According to derived from HSE06, and from the study of doping limits (r²SCAN, against HSE06's band edges), the hafnium tin oxide HfSnO4 (space group Cmmm) has a separation of the n-type and p-type Fermi-level pinning energies of 3.93 eV.
According to HSE, ordered GeTe0.25S0.75 (space group P-1) has a calculated energy gap of 1.4 eV.
At the r²SCAN+rVV10 level, the (1 3 2) facet of indium aluminum nitride In2AlN3 (space group Imm2) shows a surface energy σ of 2.0 J m⁻².
At the r²SCAN level, BaIr3Ge2 (space group P6/mmm) shows a transport spin polarization (negative if minority spins dominate) of 0.00 %, a smallest principal value of the plasma frequency tensor of 2.90 eV, a largest principal plasma frequency of 7.75 eV, an electron mean free path–resistivity product λρ_0 of 16.0 10⁻¹⁶ Ω m², a ρ0λ along the optimal transport axis of 7.6 10⁻¹⁶ Ω m² and a ρλ along the worst axis of 35.9 10⁻¹⁶ Ω m².
At the r²SCAN, against HSE06's band edges level, interstitial H in AgAsS (space group Pnma) shows a donor depth below Ec of 0.08 eV, a depth of the deepest CTL from the closest band edge of 0.08 eV, an EA − EV of 0.53 eV and a formation energy of H_i⁺ at the VBM of 1.15 eV.
According to r²SCAN+rVV10, the (211) surface of Sr2CuN2 (space group I4/mmm) has a surface energy σ of 1.0 J m⁻².
As measured, MgMoN2 (P63/mmc) has a volume of 9.68 Å³/atom (298 K, diffraction). At the GGA-PBEsol level, layered hexagonal MgMoN2 shows an average volume per atom of 10 Å3/atom.
At the HSEsol level, FNbO4Zr (space group Cc) shows a calculated Eg^dir of 4.78 eV, a bandgap calculated with spin–orbit coupling (SOC) of 4.64 eV, a mass per unit volume of 5.09 g/cm^3 and an energy above the convex hull of competing phases of 46 meV atom⁻¹.